Calculated properties

In the lab, RbAu(IO3)4 (C2) shows a band gap of 2.5 eV. DD-r2SCANH with spin-orbit coupling predicts that RbAu(IO3)4 (C2) has a computed band gap E_g of 4.7 eV. DFT (r2SCAN) predicts that BIrPt (Fddd) has a ρ of 17.04 g cm⁻³, an E_coh per atom of 6.39 eV atom⁻¹ and a DOS at the Fermi level of 0.46 per eV per atom. r2SCAN+rVV10 predicts that CsBrCl4 (C2/m) has a formation energy per atom of -0.9 eV atom⁻¹. Experiment gives BeO (P63mc) a volume of 6.90 Å³/atom (diffraction). PBEsol, at 300 K with vibrations gives wurtzite beryllia (P6_3mc) an atomic volume at 300 K with phonon contributions (PBEsol) of 6.98 A^3/atom. Measurements on GeO2 (P42/mnm) find a band gap of 4.68 eV (rutile, 10 K, optical absorption). DD-r2SCANH with spin-orbit coupling gives rutile germania a computed band gap E_g of 5.0 eV. r2SCAN+rVV10 predicts that CaN2 (calcium diazenide) (I4/mmm) has a ρ of 3.02 g cm⁻³ and a DOS at the Fermi level of 0.41 per eV per atom. DFT (r2SCAN) gives the Ag3CdLa3Mg2 (100) surface (Amm2) a surface energy σ of 0.9 J/m^2. DFT (r2SCAN) predicts that PtSbSi (P2_13) has a formation energy per atom of -0.4 eV atom⁻¹. DFT (r2SCAN) gives B4Cr2Fe3 (Immm) a volume per atom of 9 A^3/atom. DFT (r2SCAN) gives B4Ti2V (Imm2) a ρ of 4.89 g cm⁻³, a signed distance to the hull of all other phases (positive above) of 8 meV atom⁻¹, an E_coh per atom of 6.52 eV atom⁻¹ and a DOS at the Fermi level of 0.33 per eV per atom. DFT (r2SCAN) predicts that Be16C9U (R-3m) has a ρ of 4.27 g cm⁻³, a signed distance to the hull of all other phases (positive above) of 21 meV atom⁻¹, an E_coh per atom of 5.45 eV atom⁻¹ and a DOS at the Fermi level of 0.05 per eV per atom. DD-r2SCANH with spin-orbit coupling gives LuO(OH) (P21/m) a computed band gap E_g of 6.9 eV.